First-principles data

Q: What does r²SCAN give for LiCa10La [P4/mmm]?
A: The volume is 41 A^3/atom.

Task: estimate the r²SCAN result for CuFeS2 [P1].
Answer: volume 18 A^3/atom
Experimentally, CuFeS2 (I-42d) has a volume of 18.22 Å³/atom (diffraction).